First-principles data

r2SCAN meta-GGA predicts that Sn3S in Pmm2 (under biaxial strain of +2% in the (001) plane) (remark: doubtful: the k-mesh, or the interpolation on it, may be too coarse) has an electronic DOS in a window of about ±0.2 eV centered on the Fermi energy of 0.349 states/eV per atom and a mean carrier speed at the Fermi energy of 8.274 10⁵ m/s.
r2SCAN meta-GGA predicts that Sr2SiCN4 in C2/m has a cell volume per atom of 18.2 A^3/atom.
PET-MAD-S 1.6 (machine-learned potential) gives silver indium selenide in P4_2/m (uniaxially strained by -1% along [100]) a cell volume per atom of 33.2 A^3/atom. In experiments on unstrained AgInSe2 (I-42d), the volume is 27.00 Å³/atom (diffraction).
WC predicts that Ni3Cd in I4/mmm (using the Ni3Ga cell parameters) has a magnetic moment of 0.18 μ_B/atom.
DFT (PBEsol) gives BaSrScRuO6 in F-43m (remark: not the ground state; without LO-TO splitting) a highest Γ-point phonon frequency of 785 cm-1.
PBEsol+DMFT predicts that Ga2CrTeO8 in Cmmm (under biaxial strain of +2.4% in the (001) plane) has a highest long-lived on-site d-electron moment in the paramagnetic (PM) phase of 2.041 μ_B and a maximum short-time (τ = 0) d-shell moment of 2.373 μ_B.
optB88-vdW predicts that Sr3NiAs2O9 in P-3m1 has a magnetic moment of 0.14 μ_B/atom.
AM05 predicts that ZrV2N in P4/nmm has a cell volume per atom of 12.7 A^3/atom.
SCAN predicts that SrSnHf2O6 in R3 has a cell volume per atom of 15.5 A^3/atom.
r2SCAN meta-GGA gives Li2SnSTe2 in P3m1 a lowest zone-center optical phonon frequency (negative if imaginary) of 32.95 cm-1.
HSE06 hybrid DFT predicts that L10 NiFe in P4/mmm ([001], [110] shear strain component = +2.25%) has an electronic DOS in a window of about ±0.2 eV centered on the Fermi energy of 0.440 states/eV per atom, a spin polarization near E_F of -55.54 % and a maximum spin magnetic moment on a single atom of 3.161 μ_B. In experiments on unstrained NiFe (alloy, Fm-3m), the ordered moment is 2.6 μB (for Fe, neutron diffuse scattering).
DFT (PBEsol) gives K2MgC2O6 in R-3m an electron band mass of 1.10 m_0.
DFT (PBEsol) gives LiCuSnTe3 in P2_1/m a calculated electronic band gap of 0.00 eV.
r2SCAN meta-GGA predicts that La3Ni4Ga2 in C2/m (under biaxial strain of -1.6% in the (100) plane) has a lattice constant a of 10.50 Å, a b of 4.150 Å, a c-axis length of 8.079 Å, a crystal density of 7.524 g/cm^3, an average nearest-neighbor distance of 2.576 Å and a shortest Ni–neighbor distance in the first coordination shell of 2.412 Å.
MS-PBEl predicts that CrNi2Al in Pm-3m (remark: not the ground state) has a magnetic moment of 0.77 μ_B/atom.
r2SCAN meta-GGA gives Ti2Fe2RhPdAl2 in P-4m2 (remark: doubtful: it includes the strain energy of another functional's geometry) a formation energy per atom of -0.61 eV atom⁻¹.
MS-PBEl predicts that PdInSn in R3m has an electronic DOS in a window of about ±0.2 eV centered on the Fermi energy of 0.442 states/eV per atom and a mean carrier speed at the Fermi energy of 7.452 10⁵ m/s.
r2SCAN meta-GGA predicts that CdCu4In in F-43m has an electronic DOS in a window of about ±0.2 eV centered on the Fermi energy of 0.386 states/eV per atom.
DFT (PBEsol) gives Ag5Cu3 in P2/m (+1.6% biaxial strain in (001), no Poisson relaxation) an electronic DOS in a window of about ±0.2 eV centered on the Fermi energy of 0.317 states/eV per atom, a strain energy of 6.466 meV atom⁻¹ and a half-trace of the in-plane stress tensor (compression negative) of 4.226 GPa.
r2SCAN+D3(BJ) predicts that WNb2S4Se2 in P-6m2 has a formation energy per atom of -1.05 eV atom⁻¹.
DFT (PBEsol) predicts that Rh4Pt in R-3m has a crystal density of 14.59 g/cm^3, an average nearest-neighbor distance of 2.661 Å, a lattice constant a of 2.692 Å, a c-axis length of 33.01 Å and an average of the 12 shortest interatomic distances from the Pt site of 2.720 Å.
rev-vdW-DF2 predicts that HfTa3C4 in C2/m has an electronic DOS in a window of about ±0.2 eV centered on the Fermi energy of 0.289 states/eV per atom.
mBEEF gives Mn3Ge in Pm-3m (+3% shear strain between [001] and [110]) an electronic DOS in a window of about ±0.2 eV centered on the Fermi energy of 0.839 states/eV per atom, a mean carrier speed at the Fermi energy of 1.580 10⁵ m/s, a spin polarization near E_F of -76.97 % and a maximum spin magnetic moment on a single atom of 2.403 μ_B. Measurements on Mn3Ge (P63/mmc) find an ordered moment of 2.5 μB (for Mn, roughly, at 100 K, by neutron diffraction, on a powder).
PET-OMat-S (machine-learned potential) gives Cu3TeSe3Br in R3m a cell volume per atom of 24.0 A^3/atom.